Compound  Space group  Case  measured  Theory  Remark  Result
MgZn5O6  P-3m1  external pressure of 3 GPa  -  vdW-DF-cx  -  cell volume per atom 9.6 Å3/atom
B2NP  Pmc21  -  -  PBEsol  -  cell volume per atom 8.6 Å3/atom
Ag2ZnGeS2Te2  Fmm2  -  -  r2SCAN  -  cell volume per atom 25.8 Å3/atom
RbCdYBr3Cl3  P1  -  -  LAK  doubtful  hole effective mass (harmonic mean over directions) 2.825 m_0
CuMn2InTe4  I-42m  -  -  PBEsol  -  lowest zone-center optical phonon frequency (negative if imaginary) 46.27 cm-1
LiYSe2  R3m  -  -  r2SCAN  -  effective mass of electrons 0.66 m_0
MgRhN  P42/mmc  -  -  PET-MAD-S 1.6 (machine-learned potential)  -  cell volume per atom 13.3 Å3/atom
TaTe2  R3m  -  TaTe2 (C2/m): volume = 26.32 Å³/atom (diffraction)  r2SCAN+rVV10  -  cell volume per atom 27.3 Å3/atom
GaHBr  Immm  -  -  PBEsol  -  E_f -0.36 eV per atom
HfTeH2  R3m  -  -  PBEsol  doubtful  mean high-frequency relative permittivity 21.84; zero-frequency electronic refractive index (directional average) 4.674
Pt2Au3  R-3m  -  -  LDA  -  electronic density of states near the Fermi level (within about 0.2 eV) 0.467 states/eV per atom
MgInAlSe4  I-4  -  -  AM05  -  effective mass of electrons 0.20 m_0